Formula; Space group; Case; Functional; Remark; Result; experiment
YScCd; I4mm, tetragonal; -; SevenNet-l3i5 (machine-learned potential); -; "C44 22.52 GPa; VRH Poisson's ratio 0.334; speed of sound (longitudinal, polycrystalline) 3.413 km s⁻¹; shear sound speed (polycrystalline) 1.705 km s⁻¹; θ_D^el 193.4 K"; -
Li2SrPbAs2; P-3m1, trigonal; keeping the Li2SrPbSb2 lattice; B1WC; -; "calculated minimum direct band gap 1.021 eV; median of the energy distribution of optical transitions 2.592 eV"; -
Hf2Mn3Fe; R-3m, rhombohedral; uniaxial [0001] strain of +2%, laterally clamped; GGA-PBEsol; -; minimum optical phonon frequency ω_min at the Γ point (imaginary modes negative) 135.8 cm^-1; -
Ta2AgPd3; Pm, monoclinic; -; GGA-PBEsol; -; "mean bond length at the Pd site for 10-fold coordination 2.785 Å; mean bond length at the Ag site for 10-fold coordination 2.793 Å"; -
IrSb2; Fm-3m; -; GGA-PBEsol; -; volume per atom 22.0 Å^3/atom; -
WMo2; P-1, triclinic; +1.5% (010) biaxial strain; r²SCAN; -; volume per atom 16.0 Å^3/atom; -
Ru5Ge; P2/m, monoclinic; [010] axis strained uniaxially by -1%; LDA; -; density of states within about 0.2 eV of the Fermi energy 1.089 states/eV per atom; -
TiZn2Si; P4/mmm, tetragonal; -; r2SCAN+D3(BJ)-ATM; -; "in-plane ρ_0 × λ (⊥ c) 13.23 10⁻¹⁶ Ω m²; ρ_0λ along c 18.92 10⁻¹⁶ Ω m²"; -
Zr2InN; R-3m, rhombohedral; -; MACE-MPA-0 (machine-learned potential); -; volume per atom 17.6 Å^3/atom; -
Cd3Zn3S2Se4; P3m1; -; PET-OMat-S (machine-learned potential); -; "arithmetic mean of the Voigt and Reuss shear moduli 20.42 GPa; Hill-averaged Young's modulus 54.12 GPa; C11 76.82 GPa; C12 38.99 GPa; C13 33.81 GPa; C33 99.04 GPa"; -
Na2PdH6; Fm-3m, cubic; -; DD-r2SCANH; -; calculated electronic band gap 5.11 eV; -
Ba2Ag3In; Cm, monoclinic; -; r²SCAN; -; heat of formation -0.33 eV atom⁻¹; -
CaPt5Bi6; R32; -; BEEF-vdW; -; heat of formation -0.14 eV atom⁻¹; -
Y3N2; R-3m, rhombohedral; -; PET-OMat-S (machine-learned potential); -; volume per atom 18.6 Å^3/atom; -
ferroelectric LiNbO3; R3c; +1% biaxial strain in the (0001) plane; r²SCAN; -; "strain energy 1.477 meV/atom; average in-plane stress (tensile positive) 2.197 GPa"; -
Na3Ag2F4Br; Cm, monoclinic; -; r2SCAN+D3(BJ); -; volume per atom 15.6 Å^3/atom; -
K4SiGeP4; I222, orthorhombic; [001] axis strained uniaxially by +1%; HISS; -; calculated minimum direct band gap 2.544 eV; -
TiTa2AlC2; P6_3/mmc, hexagonal; keeping the TiMo2AlC2 lattice; LDA; -; density of states within about 0.4 eV of the Fermi energy 0.260 states/eV per atom; -
TiCoAl; I4mm; -1% uniaxial strain along [001]; HSE; -; calculated electronic band gap 0.00 eV; -
GeSnS3Se; Pm, monoclinic; -; r2SCAN+D3(BJ); -; heat of formation -0.40 eV atom⁻¹; -
CrVCoSi; F-43m; -; GGA-PBEsol; -; minimum optical phonon frequency ω_min at the Γ point (imaginary modes negative) 217.0 cm^-1; -
Mg2Pt3Zn3; Amm2; -; r²SCAN; -; calculated electronic band gap 0.00 eV; -
CaZn2Sn; Fm-3m; -; GGA-PBEsol; -; volume per atom 20.5 Å^3/atom; -
RbNiH; Cmcm, orthorhombic; -; GGA-PBEsol; -; "speed of sound (longitudinal, polycrystalline) 2.955 km s⁻¹; shear sound speed (polycrystalline) 1.533 km s⁻¹; θ_D^el 185.7 K"; -
Ti3Mo2; R-3m; +2% biaxial strain in the (0001) plane, other dimensions held; MACE-MPA-0 (machine-learned potential); -; "strain energy 13.24 meV/atom; average in-plane stress (tensile positive) 6.309 GPa"; -
Tl2PdHgBr6; C2/m, monoclinic; -; r²SCAN; -; heat of formation -0.81 eV atom⁻¹; -
YSc2InN4; Pmm2; -2% biaxial strain in the (010) plane; SevenNet-0 (machine-learned potential); -; "strain energy 10.67 meV/atom; average in-plane stress (tensile positive) -7.034 GPa"; -
Rb4HgP2; R-3m, rhombohedral; -; PET-OMAD-S (machine-learned potential); -; "minimum optical phonon frequency ω_min at the Γ point (imaginary modes negative) 35.26 cm^-1; Tr(κ_L)/3 at 300 K 0.709 W/(m K); 300 K lattice thermal conductivity (LTC) transverse to the c axis 0.713 W/(m K); κ_L,c(300 K) 0.702 W/(m K); isotropic average of the lattice thermal conductivity tensor at 300 K in the absence of isotopic disorder 0.710 W/(m K)"; -
ThCr2Si2-type SrCo2Si2; -; +0.5% (001) biaxial strain; GGA-PBEsol; without LO-TO splitting; maximum zone-center phonon frequency (no LO-TO splitting) 393 cm^-1; -
Nb4Ni; C2/m, monoclinic; -; GGA-PBEsol; -; minimum optical phonon frequency ω_min at the Γ point (imaginary modes negative) 101.8 cm^-1; -
InVO4; Cmcm; +1.6% uniaxial strain along [100]; DD-r2SCANH; -; calculated minimum direct band gap 5.832 eV; -
TaB; Cmcm; -; HSE; -; volume per atom 11.2 Å^3/atom; volume 11.21 Å³/atom (diffraction)